Computed values

At the r2SCAN+rVV10 level, AgGaI4 (I-4) shows a volume of 38.3 Å³/atom. At the r²SCAN level, CuGaSnS4 (I-4) shows a volume of 21.8 Å³/atom. At the r²SCAN level, TlBiMo2O8 (Ima2) shows a volume of 16.9 Å³/atom. At the rev-vdW-DF2 level, SnClF (P2_1/m) shows a volume of 23.5 Å³/atom. Experimentally, SnClF (Pnma) has a volume of 22.59 Å³/atom (diffraction). At the PBEsol level, Ca2N (R-3m) shows a volume of 23.2 Å³/atom. Measurements on it find a volume of 24.02 Å³/atom (298 K, diffraction). At the r²SCAN level, CaPdCu2Be2 (Imma) (without spin polarization) shows a volume of 13.8 Å³/atom. At the r²SCAN level, YbB2C2 (P4/mbm) shows a volume of 10.2 Å³/atom. At the r²SCAN level, LiMgP (P4/nmm) shows a volume of 18.9 Å³/atom. According to r²SCAN, B11 TiAg has a volume of 17.1 Å³/atom. When TiAg (P4/mmm) is measured, the volume is 17.17 Å³/atom (diffraction). According to HSE06, Cu3TaTe4 (P-43m) has a volume of 27.3 Å³/atom. According to PBEsol, ScMoGe (P4/nmm) has a volume of 17.2 Å³/atom. According to r²SCAN, Ba2ZnAs2 (Ibam) has a volume of 30.7 Å³/atom. As measured, Ba2ZnAs2 (Ibam) has a volume of 30.14 Å³/atom (200 K, diffraction).